DFT results

## Zr₂Co₁₇ (R3̄m, no. 166), (0001) face, slab: large
r2SCAN meta-GGA results
adsorption energy of O by r2SCAN: -1.734 eV

## Ga₄SnSb₂S (I4̄2m, no. 121)
r²SCAN+rVV10 results
density: 5.26 g/cm³
energy above competing phases: 69 meV/atom
cohesive energy: 3.24 eV/atom

## stannite-type copper iron tin selenide
r2SCAN meta-GGA results
energy of formation: -0.36 eV per atom
measured: formation enthalpy = -254 kJ/mol (298.15 K, calorimetry of direct synthesis from the elements)

## Sn₃WO₆ (C2/c, no. 15), Clᵢ
the study of a defect (r²SCAN+rVV10, against HSE06's band edges) results
defect's formation energy in mid-gap, under the growth that favours it: 1.65 eV
interstitial's formation energy in mid-gap, from its element: -0.18 eV